Simulation summary

## perovskite GdScO3, -2% [001] uniaxial strain
MACE-MPA-0 (machine-learned potential) results
remark: without LO-TO splitting
highest optical phonon frequency at Γ: 637 cm⁻¹
measured: unstrained GdScO3 (Pnma): highest zone-centre phonon = 669 cm⁻¹ (single crystal, polarized Raman scattering at room temperature)

## Sc3In2N5 [#166]
optB88-vdW results
remark: doubtful: it includes the strain energy of another functional's geometry
formation energy from the elements: -1.2 eV atom⁻¹

## K4OBrI [#107]
SevenNet-0 (machine-learned potential) results
volume: 34 Å^3/atom

## Ga7As6Bi [#119]
DFT-r2SCAN results
lowest optical-branch frequency at the BZ center (negative for an imaginary mode): 31.91 cm⁻¹
direction-averaged lattice contribution to the thermal conductivity at 300 K: 14.24 W m-1 K-1
lattice thermal conductivity κ⊥ (normal to c) at 300 K: 17.98 W m-1 K-1
mean κ_lat of the monoisotopic crystal at T = 300 K: 14.48 W m-1 K-1

## Sc2InGaO6 [#164], under an applied pressure of 6 GPa
QSGW results
computed band gap: 5.2 eV

## L12 TiPd3 [#221], (111) biaxial strain, ε = +0.75%
SevenNet-l3i5 (machine-learned potential) results
lowest optical-branch frequency at the BZ center (negative for an imaginary mode): 21.06 cm⁻¹

## HfZrPtSe6 [#156], [11-20], [1-100] shear strain component = +1.12%
HSE06+D3(BJ) results
remark: doubtful: the gap is so narrow that the bands may be crossed or inverted
computed direct gap Eg,dir: 1.082 eV

## CoLi7 [#139]
DFT-r2SCAN results
density of states within about 0.2 eV of the Fermi energy: 0.392 states/eV per atom
electron spin polarization in an energy window around EF: -4.60 %
highest spin moment of any atom: 1.978 μ_B

## CaCuAl [#129]
DFT-r2SCAN results
crystallographic density Dx: 3.498 g cm⁻³
⟨dNN⟩: 2.714 Å
lattice constant a: 4.179 Å
cell length c: 7.102 Å
average nearest-neighbor distance at the 4-coordinate Cu site: 2.504 Å

## antifluorite Rb2O [#225]
PBE0 results
computed band gap: 3.5 eV

## BaZnGa [#129]
DFT-PBEsol results
bulk elastic modulus: 27 GPa

## GaAlP2 [C2/m]
optB88-vdW results
remark: doubtful: it includes the strain energy of another functional's geometry
formation energy from the elements: -0.4 eV atom⁻¹

## NbAu [#11]
DFT-HSE06 results
computed band gap: 0.0 eV

## CaYSeS [#160]
r2SCAN+SOC results
volume: 23 Å^3/atom

## Ti2TaZn [#123]
RPA@r2SCAN results
remark: doubtful: it includes the strain energy of another functional's geometry
formation energy from the elements: 0.0 eV atom⁻¹

## Sr2BN2I [#166]
BEEF-vdW results
bulk elastic modulus: 40 GPa